Q: What does r2SCAN meta-GGA give for TiNbMo₅ in Fmm2 (uniaxial [010] strain of +0.5%)?
A: The density of states within about 0.2 eV of the Fermi level is 0.794 states/eV per atom, the energy relative to the unstrained cell is 0.253 meV/atom and the uniaxial stress, positive in tension is 1.171 GPa.

Task: estimate the mTASK result for a sheet of WMoS3Se (+2% uniaxial strain in its plane, at right angles to a shortest lattice vector, other dimensions held).
Answer: mean electron mass 0.34 m_e

Q: What does r2SCAN meta-GGA give for Cu2HgTiS4 in I-42m (+2.25% uniaxial strain along [100], other dimensions held)?
A: The energy relative to the unstrained cell is 2.682 meV/atom and the uniaxial stress, positive in tension is 2.079 GPa.

Q: What does PET-MAD-S 1.6 (machine-learned potential) give for Nb₂Ga₃ in P-1?
A: The bulk modulus is 128 GPa.

Task: estimate the r2SCAN+D3(BJ) result for MgHgPt3Si in R3m (on the lattice of MgZnPt3Si).
Answer: calculated band gap 0.00 eV

Q: What does DFT (PBEsol) give for Zr₅Ru₄In in P4/mmm (uniaxial [100] strain of +2.4%) (remark: doubtful)?
A: The density of states within about 0.2 eV of the Fermi level is 0.377 states/eV per atom.

Task: estimate the DFT (PBEsol) result for TiCrMo₂C₂N₂ in P-3m1.
Answer: energy of formation -0.50 eV/atom

Q: What does vdW-DF-cx give for FeMn₂Si₂ in Immm?
A: The density of states within about 0.2 eV of the Fermi level is 0.638 states/eV per atom, the spin polarisation near the Fermi level is -25.84 % and the largest spin moment on one atom is 2.577 μB.

Q: What does r2SCAN meta-GGA give for In6AsN5 in P31m?
A: The volume is 17.2 Å³/atom.

Q: What does DFT (PBEsol) give for ordered Sr₀.₅Ca₀.₅PbSe₂ in Imma (remark: doubtful)?
A: The hole mass (harmonic mean over directions) is 0.574 m_e.

Task: estimate the PET-MAD-S 1.6 (machine-learned potential) result for Ba6CaAu in I4/mmm.
Answer: bulk modulus 10 GPa

Q: What does sX-LDA give for oxygen in P4₂/mnm (P = 4 GPa)?
A: The extinction coefficient at 589 nm is 0.000 and the extinction coefficient at 193 nm is 0.000.

Task: estimate the MACE-MPA-0 (machine-learned potential) result for Na₃Mn₂BiO₆ in C2.
Answer: volume 12.9 Å³/atom

Task: estimate the r2SCAN+D3(BJ) result for ZrPt₂Se₆ in C2/m (ε_biax = -1.2% in the (001) plane).
Answer: volume 22.5 Å³/atom

Task: estimate the HSE06 hybrid DFT result for PuPd₂Si₂ in I4/mmm (ε_biax = +2.4% in the (110) plane).
Answer: calculated band gap 0.00 eV

Q: What does revTPSS give for LuTi₂FeN in P4/mmm (P = 3 GPa)?
A: The net moment is 0.38 μB/atom.

Q: What does DFT (PBEsol) give for ordered Ba₀.₂₅Ca₀.₇₅GeO₃ in Pm (-3.6% equibiaxial strain in (100), other strain components zero)?
A: The calculated band gap is 2.11 eV.

Task: estimate the WC result for ScTi2BiO6 in I4mm.
Answer: calculated band gap 0.00 eV

Q: What does DFT (PBEsol) give for La2Ag3Ni in Pmm2?
A: The volume is 22.5 Å³/atom.

Task: estimate the r2SCAN+D3(BJ) result for Kr in Fm-3m.
Answer: volume 44.7 Å³/atom

Task: estimate the PET-OMat-S (machine-learned potential) result for LiB₃S₅ in P1.
Answer: volume 18.7 Å³/atom

Q: What does PET-MAD-S 1.6 (machine-learned potential) give for Sr2Cu3O5 in Immm (-1.5% biaxial strain in the (001) plane)?
A: The energy relative to the unstrained cell is 3.963 meV/atom and the mean in-plane stress, positive in tension is -3.531 GPa.

Task: estimate the optPBE-vdW result for Cu5CoPd3Pt in Pmm2.
Answer: net moment 0.20 μB/atom

Q: What does ωB97X give for Pb₃HgTe₄ in C2/c (P1 ordered phase, 42% dissimilar pairs) (remark: doubtful: it includes the strain energy of another functional's geometry)?
A: The energy relative to the C2/m order is -35.59 meV/atom.

Task: estimate the r2SCAN meta-GGA result for Cs₃RbRhO₄ in Cm.
Answer: largest spin moment on one atom 1.625 μB

Q: What does HISS give for UAu₂Si₂ in P4/nmm (remark: not the ground state)?
A: The density of states within about 0.2 eV of the Fermi level is 0.309 states/eV per atom, the spin polarisation near the Fermi level is 26.87 % and the largest spin moment on one atom is 2.131 μB.
When UAu2Si2 (I4/mmm) is measured, the ordered moment is 0.9 μB (for U, give or take 0.1, in an up-up-down pattern of equal moments, at 2 K, by neutron diffraction and magnetisation, on a single crystal).

Q: What does WC give for TaNbCo4 in P63mc (no spin) (remark: doubtful: it includes the strain energy of another functional's geometry)?
A: The energy relative to the ferromagnetic start is 0.37 meV per Co atom.

Task: estimate the DFT (PBEsol) result for Cs₂CaZn₂S₄ in C2/m.
Answer: bulk modulus 32 GPa

Q: What does r2SCAN meta-GGA give for LaY₂O₄ in Cmcm?
A: The volume is 14.8 Å³/atom.

Task: estimate the DFT-LDA result for TiAu in Pm-3m (same cell size and shape as WAu).
Answer: mean Fermi velocity 2.695 10⁵ m/s and largest spin moment on one atom 0.000 μB
When unstrained TiAu (orthorhombic Pmma) is measured, the ordered moment is 0.15 μB (for Ti, neutron diffraction).

Q: What does r2SCAN+SOC give for HgFeRh₄Al₂ in P4/mmm?
A: The net moment is 0.57 μB/atom.

Q: What does DFT (PBEsol) give for Rb₂CaSn₂Se₄ in C2/m?
A: The calculated band gap is 0.67 eV.